DFT results

- YHCl$_2$ (P6$_3$/mmc, No. 194): rev-vdW-DF2 density 3.42 g cm⁻³, decomposition energy (negative if stable) -50 meV per atom
- KLi2LaF6 (Fm-3m): HSE06 computed smallest direct gap 8.27 eV, density 4.58 g cm⁻³, decomposition energy (negative if stable) 118 meV per atom
- K$_2$Ba$_2$Pt$_3$ (I2$_1$3, No. 199): r2SCAN cell volume per atom 30.7 Å³/atom
- Cs$_2$TlCoF$_6$ (Fm$\bar{3}$m, No. 225): r2SCAN+U highest magnetic moment on any atom 3.13 μB, saturation magnetization 0.00 T, lowest energy among non-FM spin configurations, referenced to FM -8.7 meV per magnetic atom
- Mo2Ni3Si (P63/mmc): r2SCAN formation energy per atom -0.34 eV atom⁻¹
- strontium tungstate (SrWO$_4$) (P6$_2$22, No. 180): r2SCAN density 4.55 g cm⁻³, decomposition energy (negative if stable) 109 meV per atom, atomization energy per atom 6.30 eV atom⁻¹ [measured: SrWO4 (scheelite, I41/a): density = 6.35 g/cm³ (calculated from X-ray cell)]
- L10 MnPd (P4/mmm, No. 123): r2SCAN net spin moment 0.00 μB/atom
- LaSnI (P4/nmm, No. 129): r2SCAN+rVV10 cell volume per atom 32.2 Å³/atom
- NiMnI$_2$ (P3m1, No. 156): r2SCAN+rVV10 density 5.95 g cm⁻³, decomposition energy (negative if stable) 290 meV per atom, atomization energy per atom 3.14 eV atom⁻¹
- Mg$_2$Rh$_5$H$_{11}$ (I$\bar{4}$m2, No. 119): r2SCAN net spin moment 0.00 μB/atom
- CsCuUSe$_3$ (Cmcm, No. 63): r2SCAN+rVV10 computed bandgap 0.44 eV
- Rb2TiNbSe6 (Cm): r2SCAN+rVV10 density 4.72 g cm⁻³, atomization energy per atom 4.12 eV atom⁻¹, density of states at the Fermi energy 0.41 per eV per atom
- MnGe(BO$_3$)$_2$ (R$\bar{3}$, No. 148), double counting: following, kelvin: 600: PBEsol+DMFT at 600 K magnetic-ion contribution to the states at the poorer edge of the DMFT gap (0 if there is no gap or a wide band sets it) 8 %, DMFT average long-lived local moment per Mn atom 4.9 μB
- EuPdSi (I4$_1$md, No. 109): r2SCAN formation energy per atom -0.81 eV atom⁻¹
- Co$_3$InSnS$_2$ (R$\bar{3}$m, No. 166): PBE net spin moment 0.00 μB/atom
- PbF2 (P-62m), gap: HSE06, wavelength: 589, thickness: 500: an independent-particle absorption spectrum (r2SCAN+rVV10, shifted to HSE06's gap) computed absorption onset relative to the band gap 0.38 eV, variation of the optical absorption onset with polarisation 1.09 eV, optical absorption coefficient α at 589 nm 0.00 per μm, photovoltaic efficiency limit for an absorber thickness of 500 nm 0.0 %, Abbe no. 33.1
- LiDyS$_2$ (R$\bar{3}$m, No. 166): HSE06 (remark: 4f levels left out) computed smallest direct gap 3.42 eV
- Cr$_2$PtAu (Cmmm, No. 65): PBE net spin moment 0.00 μB/atom
- AuGeP (R3m, No. 160): r2SCAN+rVV10 formation energy per atom -0.09 eV atom⁻¹
- HfMo (Pm-3m): PBE cell volume per atom 18.4 Å³/atom
- NiMn$_2$TiO$_6$ (R3, No. 146): r2SCAN+U net spin moment 0.40 μB/atom
- BaSrBe4As4 (Cmmm): diffusion Monte Carlo on cohesion (with LDA's fixed nodes) E$_{coh}$ (DMC) 3.57 eV atom⁻¹
- cesium zirconate (Cs$_2$ZrO$_3$) (Cmcm, No. 63): HSEsol cell volume per atom 20.9 Å³/atom
- RbCrCl$_3$ (C2/m, No. 12): r2SCAN+U+rVV10 net spin moment 0.00 μB/atom
- OsAl$_3$ (P4$_2$/mnm, No. 136): PBE net spin moment 0.00 μB/atom
- RbTi$_2$O$_3$N (P$\bar{1}$, No. 2): r2SCAN+rVV10 formation energy per atom -2.66 eV atom⁻¹
- LiAlSn2P4 (I-4): r2SCANh computed smallest direct gap 2.11 eV, density 3.60 g cm⁻³, decomposition energy (negative if stable) 13 meV per atom
- Li$_2$AgF$_4$ (P2$_1$/c, No. 14): r2SCAN computed smallest direct gap 0.90 eV
- CsRbPtAs2 (Cmcm): r2SCAN+rVV10 formation energy per atom -0.64 eV atom⁻¹
- LiCu2O2 (C2/m): r2SCAN highest magnetic moment on any atom 0.61 μB, saturation magnetization 0.00 T, lowest energy among non-FM spin configurations, referenced to FM -13 meV per magnetic atom [measured: LiCu2O2 (Pnma): ordered moment = 0.85 μB (for Cu, give or take 0.15, the largest in an elliptical helix, the least 0.45 μB, at 12 K, by NMR and neutron diffraction, on a single crystal)]
- RaRu$_2$O$_6$ (P$\bar{3}$1m, No. 162): r2SCAN net spin moment 0.67 μB/atom
- Zr$_4$TaGa$_2$C$_3$ (R3m, No. 160): PBE net spin moment 0.00 μB/atom